First-principles data

HfTiO4 (I41/a) by r²SCAN => formation energy -3.55 eV atom⁻¹; vs observed: HfTiO4 (orthorhombic alpha-PbO2 type, disordered, Pbcn): formation enthalpy = -2034 kJ/mol (powder, 298 K, oxide-melt solution calorimetry with tabulated oxide enthalpies)
Ni3Te2 (P21/m) by LDA (remark: doubtful: it includes the strain energy of another functional's geometry) => formation energy -0.11 eV atom⁻¹
Nb2Cr2CN (P4mm) by GGA-PBEsol => formation energy -0.65 eV atom⁻¹
TaNbC (P3m1) by GGA-PBE => formation energy -0.61 eV atom⁻¹
SrZrO2 (R3m) by GGA-PBE (remark: doubtful: it includes the strain energy of another functional's geometry) => formation energy -2.49 eV atom⁻¹
Mn2P2As3Br3 (P31m) by GGA-PBE (remark: doubtful: it includes the strain energy of another functional's geometry) => formation energy -0.17 eV atom⁻¹
Zn2NCl (Pna21) by GGA-PBEsol => formation energy -0.53 eV atom⁻¹
FeNi3B4 (Pm) by PET-OMat-S (machine-learned potential) => formation energy -0.27 eV atom⁻¹
AlInGa4N6 (Cm) by PBE+D3 (remark: doubtful: it includes the strain energy of another functional's geometry) => formation energy -0.53 eV atom⁻¹
In4AlAs5 (I-4) by r²SCAN (remark: doubtful: it includes the strain energy of another functional's geometry) => formation energy -0.44 eV atom⁻¹
TaNbP2 (P-6m2) by GGA-PBE => formation energy -1.00 eV atom⁻¹
Nb3WS3Se4Te (Cm) by r2SCAN+rVV10 (remark: doubtful: it includes the strain energy of another functional's geometry) => formation energy -0.92 eV atom⁻¹
SrPtIn2 (Cmcm) by MACE-MPA-0 (machine-learned potential) => formation energy -0.68 eV atom⁻¹
WMo3Se6Te2 (Pm) by PBE+D3(BJ) => formation energy -0.52 eV atom⁻¹
In2GaAl3As6 (Cm) by r²SCAN => formation energy -0.50 eV atom⁻¹
Pt2GeSi (P21/c) by LDA (remark: doubtful: it includes the strain energy of another functional's geometry) => formation energy -0.61 eV atom⁻¹
WGeSi (I4mm) by WC (remark: doubtful: it includes the strain energy of another functional's geometry) => formation energy -0.15 eV atom⁻¹
CoNiSi2 (Pmn21) by GGA-PBEsol (remark: doubtful: it includes the strain energy of another functional's geometry) => formation energy -0.61 eV atom⁻¹
FePtNi2 (Imma) by GGA-PBEsol => formation energy -0.12 eV atom⁻¹
Lu2TaNbO8 (Immm) by r²SCAN => formation energy -3.39 eV atom⁻¹
In2Ga2BAlAs6 (Cm) by LDA => formation energy -0.16 eV atom⁻¹
TaNbW2Se3S5 (Pm) by PET-OMat-S (machine-learned potential) (remark: doubtful: it includes the strain energy of another functional's geometry) => formation energy -0.82 eV atom⁻¹
Cd2Zn8TeS5Se4 (Pm) by PET-OMat-S (machine-learned potential) => formation energy -0.69 eV atom⁻¹
δ-GaSe (P63mc), atomically thin sheet, 1L by PBE+D3(BJ) => formation energy -0.50 eV atom⁻¹
L12 TaCo3 (Pm-3m) by LDA (remark: doubtful: it includes the strain energy of another functional's geometry) => formation energy -0.33 eV atom⁻¹
VSnSe4 (P2/m), atomically thin sheet, 1L by PBE+D3(BJ) => formation energy -0.34 eV atom⁻¹
HfTiSi4 (P2/c) by SevenNet-0 (machine-learned potential) => formation energy -0.57 eV atom⁻¹
In4AlP5 (R3m) by PET-OMat-S (machine-learned potential) => formation energy -0.29 eV atom⁻¹
CoRuPt2Ni4Si8 (Cm) by PET-OMat-S (machine-learned potential) => formation energy -0.54 eV atom⁻¹
ZrMoCN (P3m1) by AM05 (remark: doubtful: it includes the strain energy of another functional's geometry) => formation energy -0.87 eV atom⁻¹
PdPt7Ge4Si4 (Cm) by MACE-MPA-0 (machine-learned potential) => formation energy -0.58 eV atom⁻¹
brunogeierite (Fe2GeO4) by LDA => formation energy -1.51 eV atom⁻¹